Crystal; Space group; Case; expt.; Functional; Remark; Result
Mn3Al2Si3O12; Ia-3d; -; -; DFT-LDA; in its own antiferromagnetic order; net moment 0.00 μB per atom
permingeatite (Cu₃SbSe₄); -; -; shear modulus 19 GPa (298 K), Young's modulus 53 GPa (298 K), Poisson's ratio 0.3 (polycrystal, 96.6% dense, 295 K, from measured sound velocities); optB86b-vdW; -; "isotropic shear modulus 19.1 GPa; isotropic Young's modulus 51.9 GPa; isotropic Poisson's ratio 0.363; elastic constant C11 79.9 GPa; elastic constant C12 55.3 GPa; elastic constant C13 54.8 GPa"
xenotime YPO₄; I4₁/amd; with r2SCAN cell and atomic positions; band gap 8.1 eV; LC-ωPBE; -; theoretical least direct gap 13.82 eV
rock-salt VO; Fm-3m; -; volume 8.74 Å³/atom (diffraction); AM05; -; volume 9.1 Å³ per atom
C15 Laves phase CeIr₂; -; -; -; HSEsol; -; spin moment of Ce 0.99 μB
wurtzite ZnS; P63mc; -; volume 19.81 Å³/atom (diffraction); PBE+D3; -; volume 19.4 Å³ per atom
YbAgGe; P6̄2m; -; a = 7.05, c = 4.14 Å (ZrNiAl type, 298 K); vdW-DF-cx; -; "lattice constant a 7.017 Å; lattice constant c 4.214 Å"
B2 YRh; Pm-3m; -; volume 19.77 Å³/atom (diffraction); MACE-MPA-0 (a learned potential that was trained on PBE), at its own relaxed structure and not DFT's; -; volume 20.4 Å³ per atom
rock-salt NaF; Fm3̄m; with r2SCAN cell and atomic positions; band gap 11.5 eV; LC-ωPBE; -; theoretical least direct gap 14.43 eV
FeB-type MnB; Pnma; -; volume 8.58 Å³/atom (diffraction); r2SCANh; -; volume 8.4 Å³ per atom
Pb₂V₂O₅(SeO₃)₂; P1̄; -; -; HSE06, corrected for spin-orbit coupling; -; theoretical least direct gap 3.84 eV
delta-MoN; P6₃mc; -; MoN (phase not stated): formation enthalpy -70 kJ/mol; LAK; -; energy of formation -0.42 eV per atom